First-principles data

| compound | space group | system | experiment | theory | remark | top optical phonon [cm⁻¹] |
|---|---|---|---|---|---|---|
| LiBaBO₃ | C2/m, No. 12 | - | - | SevenNet-0 (machine-learned potential) | without LO-TO splitting | 1174 |
| ordered Sn₀.₇₅Ge₀.₂₅Se | Pm, No. 6 | - | - | r2SCAN+rVV10 | without LO-TO splitting | 211 |
| MgSnO₂ | I4mm, No. 107 | -0.5% equibiaxial strain in (100) | - | HSE06+D3 | without LO-TO splitting | 595 |
| cinnabar-type cadmium(II) telluride | - | +1.2% equibiaxial strain in (101̄0) | unstrained CdTe (F-43m): highest zone-centre phonon = 141 cm⁻¹ (Raman scattering) | PET-MAD-S 1.6 (machine-learned potential) | without LO-TO splitting | 153 |